orthorhombic TaPt₆Pb (space group Amm2), +1% equibiaxial strain in (100) / hybrid DFT (HSE06) / computed energy gap: 0.0 eV
monoclinic RuAsSe (space group P2₁), +3% equibiaxial strain in (001) / B3LYP / computed energy gap: 2.0 eV
orthorhombic LiMgIr₄Sn₄ (space group Pmm2), -1.5% equibiaxial strain in (001) / DFT (r2SCAN) / computed energy gap: 0.0 eV
In5GaAlP7 (space group R3m), +2.4% biaxial strain in the (0001) plane, other dimensions held / hybrid DFT (HSE06) / computed energy gap: 1.2 eV
hexagonal Sc₅In₃ (space group P6₃/mcm) / DFT (r2SCAN) / computed energy gap: 0.0 eV
CdHg3S4 (space group P-43m), +1.5% biaxial strain in the (110) plane / hybrid DFT (HSE06) / computed energy gap: 0.7 eV
B19 MoRh (space group Pmma) / DFT (r2SCAN) / computed energy gap: 0.0 eV [experimental value: MoRh (phase not stated): band gap 0 eV (a metal, no gap)]
Ta3Nb2CrC6 (space group P3m1), -1.5% uniaxial strain along [1-100] / optB86b-vdW / computed energy gap: 0.0 eV
Pb2OPo (space group P4/nmm) / RS-DDH / computed energy gap: 0.8 eV
monoclinic Fe₃Co₂Ni₇ (space group C2) / PBEsol+DMFT / computed energy gap: 0.0 eV
Fe2PdAl2B2 (space group Cmmm) / HISS / computed energy gap: 0.0 eV
CdSnP2 (space group Amm2) / hybrid DFT (HSE06) / computed energy gap: 0.0 eV [experimental value: CdSnP2 (I-42d): band gap 1.17 eV]